PrScO3 in Pnma; DFT-PBEsol; volume 12.9 Å³/atom; vs experimental value: volume = 13.01 Å³/atom (298 K, diffraction)
GdMnO3 in Pnma; DFT (LDA); volume 10.5 Å³/atom; vs experimental value: volume = 11.59 Å³/atom (diffraction)
CsBiGeS₄ in P2₁/c; DFT-PBEsol; volume 28.1 Å³/atom; vs experimental value: volume = 28.72 Å³/atom (153 K, diffraction)
NaAlGe in P4/nmm; OFR2; volume 20.9 Å³/atom; vs experimental value: volume = 21.46 Å³/atom (diffraction)
HgCdSBr in Cmmm; rev-vdW-DF2; volume 27.4 Å³/atom
La₅Si₃ in I4/mcm; BLYP; volume 29.9 Å³/atom; vs experimental value: volume = 28.05 Å³/atom (diffraction)
phenakite-type lithium tetrafluoroberyllate; r²SCAN0; volume 10.5 Å³/atom; vs experimental value: volume = 10.82 Å³/atom (diffraction)
LaAl in Cmcm; DFT-r2SCAN; volume 26.6 Å³/atom
antifluorite potassium monoxide; HSE06+D3; volume 20.2 Å³/atom; vs experimental value: volume = 22.22 Å³/atom (diffraction)
AlB2-type ScB2 in P6/mmm; DFT (LDA); volume 9.6 Å³/atom; vs experimental value: volume = 10.08 Å³/atom (diffraction)
InBr in Cmcm; rev-vdW-DF2; volume 32.2 Å³/atom; vs experimental value: volume = 32.67 Å³/atom (diffraction)
α-tungsten silicide; BEEF-vdW; volume 13.6 Å³/atom; vs experimental value: volume = 13.48 Å³/atom (diffraction)
calcium diiodide (CaI₂) in P-3m1; r²SCAN0; volume 42.7 Å³/atom
Heusler Mn₂VGa; PET-OMat (a learned potential that was trained on PBE), at its own relaxed structure and not DFT's; volume 12.4 Å³/atom; vs experimental value: volume = 14.15 Å³/atom (diffraction)
C14 TaMn₂; DFT-PBE; volume 13.2 Å³/atom; vs experimental value: volume = 13.26 Å³/atom (diffraction)
K₃Cu₃Th₂S₇ in Cmcm; revPBE; volume 25.2 Å³/atom; vs experimental value: K3Cu3Th2S7 (Pbcn): volume = 23.32 Å³/atom (273 K, diffraction)